Calculated properties

With HSE06@PBE, we obtain for a sheet of GaTe a computed band gap of 2.01 eV.
With GW (G0W0@PBE), we obtain for zinc-blende ZnS [F-43m] (shear strain of +2.25% between the [001] and [110] directions) a computed band gap of 3.32 eV. As measured, unstrained ZnS (sphalerite, F-43m) has a band gap of 3.6 eV (at Γ).
Calculations on a two-dimensional (2D) nanosheet of Br1 Cl1 P2 Zr2 with hybrid DFT (HSE06) (remark: doubtful: the step to a band edge, which was taken from another method's bands, may not hold here) yield a computed band gap of 0.60 eV.
With WC, we obtain for RuTiCN [P63mc] (at 4 GPa) a computed band gap of 0.00 eV.
Calculations on monoclinic CaC2-II with hybrid DFT (HSE06) yield a computed band gap of 3.15 eV.
Calculations on Cl2 Mo1 P2 Re1 [Cm] (-3% (100) biaxial strain) with DFT-LDA yield a computed band gap of 0.00 eV.
With HSE06@PBE, we obtain for Al1 In5 P6 [Pm] (+2% (001) biaxial strain, out-of-plane dimension fixed) a computed band gap of 1.17 eV.
Calculations on Ga1 In2 O6 Sc1 [R3] (-2% strain applied along the [1-100] axis) with DFT (PBE) yield a computed band gap of 2.49 eV.
Calculations on millerite (NiS) [R3m] (-1% biaxial strain in the (0001) plane) with DFT (PBEsol) yield a computed band gap of 0.00 eV. As measured, unstrained NiS (hexagonal NiAs-type, low-temperature phase, P63/mmc) has a band gap of 0.15 eV (single crystal, optical reflectivity).
Calculations on ilmenite-type MnNiO3 (+3% strain applied along the [1-100] axis) with DFT (r2SCAN) (remark: not the ground state) yield a computed band gap of 1.24 eV. Experimentally, MnNiO3 (rhombohedral, R-3) has a band gap of 2.2 eV (nanostructure, UV-visible absorption).
Calculations on SnO [Pmn21] (-0.5% biaxial strain in the (010) plane) with DFT-LDA yield a computed band gap of 1.23 eV. Experiment gives unstrained SnO (P4/nmm) a band gap of 0.7 eV.
Calculations on Al2 Si2 Y1 [P-3m1] (at 8 GPa) with optB88-vdW yield a computed band gap of 0.00 eV. Experiment gives Al2 Si2 Y1 (CaAl2Si2 type, P-3m1) at ambient pressure a band gap of 0 eV (a metal, no gap).
With DFT-LDA, we obtain for C1 Si1 [P-6m2] (initial structure: WC type) a computed band gap of 0.00 eV. When C1 Si1 (α (wurtzite), P63mc) is measured, the band gap is 3.3 eV (indirect).
Calculations on F1 N1 Os2 P2 [Pc] with DFT (PBE) yield a computed band gap of 0.42 eV.
Calculations on Ir3 Nb1 [Pm-3m] (at 7.5 GPa) with RPBE yield a computed band gap of 0.00 eV.
With DFT (PBE), we obtain for CuPt-ordered In2PAs [R3m] (+1% uniaxial strain along [0001]) a computed band gap of 0.00 eV.
With DFT (PBE), we obtain for a sheet of Sb2Te2S a computed band gap of 0.73 eV.
Calculations on a sheet of Bi2SSeTe with hybrid DFT (HSE06) yield a computed band gap of 1.82 eV.
Calculations on rhombohedral GaLaO3 [R-3c] (-1.2% biaxial strain in the (0001) plane) with HSE06@PBE yield a computed band gap of 5.12 eV. In experiments on unstrained GaLaO3 (orthorhombic perovskite, Pnma), the band gap is 4.4 eV.
With HSEsol, we obtain for ScGaO3 [R32] (at 16 GPa) a computed band gap of 5.87 eV.
Calculations on Hf1 Pt1 S4 [P2/m] with PBE0 yield a computed band gap of 2.01 eV.
With hybrid DFT (HSE06), we obtain for Bi1 Na1 Te2 [I41/amd] (shear strain of +2.25% between the [110] and [001] directions) (remark: doubtful: the cells may differ in a second way, such as a distortion that only some of them made, so their differences needn't come from the stated change) a computed band gap of 0.93 eV.
Calculations on Ca1 Fe1 O6 Sr1 Ta1 [F-43m] with SCAN yield a computed band gap of 0.82 eV.
Calculations on NiAs-type NbS with GFN1-xTB (tight binding) (remark: doubtful: it relaxed to a cell whose proportions differ from the given one's by over 8%) yield a computed band gap of 0.00 eV.